Computed values

BaTiO3 [Amm2, No. 38], +1% equibiaxial strain in (001)
functional: DFT (LDA)
volume: 12.6 Å³/atom
experiment: unstrained BaTiO3 (Amm2): volume = 12.87 Å³/atom (diffraction)

YScInN3 [P3m1, No. 156], strained +1.2% in shear between [11-20] and [0001]
functional: DFT (PBE)
mean distance to the nearest neighbour: 2.320 Å
shortest distance from N to its first shell of neighbours: 2.268 Å
longest distance from N to its first shell of neighbours: 2.410 Å

AlB3N4 [R3m], at 3 GPa
functional: GFN1-xTB (tight binding)
volume: 7.1 Å³/atom

Sc4GaN5 [R3m, No. 160]
functional: DFT (r2SCAN)
computed band gap: 2.82 eV